First-principles data

| Compound | Space group | System | Functional | Remark | Result | lab value |
|---|---|---|---|---|---|---|
| Sr₄Ca₂SnGeSe₈ | C2/m, No. 12 | - | PBEsol | - | volume 27 Å³/atom | - |
| LuPdAl | Pnma, No. 62 | -1.5% uniaxial strain along [001] | PBEsol | - | density of states within about 0.4 eV of the Fermi level 0.472 states/eV per atom; energy relative to the unstrained cell 1.077 meV/atom; uniaxial stress, positive in tension -1.371 GPa | - |
| Ag5In2 | P-1 | - | PBEsol | - | volume 18 Å³/atom | - |
| MoFeB₂ | Pnma, No. 62 | - | SevenNet-l3i5 (machine-learned potential) | without LO-TO splitting | highest zone-center phonon 789 cm-1 | - |
| In₂AsAl₂P₅ | I4̄m2, No. 119 | - | PET-OMat-S (machine-learned potential) | - | formation energy -0.2 eV/atom | - |
| NbSn | I4/mmm, No. 139 | +1.6% uniaxial strain along [001] | SevenNet-0 (machine-learned potential) | - | energy relative to the unstrained cell 1.856 meV/atom; uniaxial stress, positive in tension 1.523 GPa | - |
| tetragonal strontium titanium trioxide | - | - | optB88-vdW | - | calculated band gap 1.9 eV | band gap 3.22 eV (perovskite, single crystal, 8 K, photoluminescence) |
| HgCoC₄N₄Se₄ | I4̄, No. 82 | +1.6% biaxial strain in the (001) plane, other dimensions held | r²SCAN | doubtful: it relaxed to a cell whose proportions differ from the given one's by over 8% | magnetic moment 0.2 μB/atom | - |
| Mg₄Pd₃Cd | R3̄m, No. 166 | - | r²SCAN | - | formation energy -0.6 eV/atom | - |
| PtS | P42/m | - | r²SCAN | - | volume 17 Å³/atom | PtS (P42/mmc): volume 18.36 Å³/atom (diffraction) |
| Nb₂CrMn | Fm3̄m, No. 225 | - | SCAN | - | volume 14 Å³/atom | - |
| Sr₂HfPtO₆ | C2/m, No. 12 | - | PBEsol | - | volume 13 Å³/atom | - |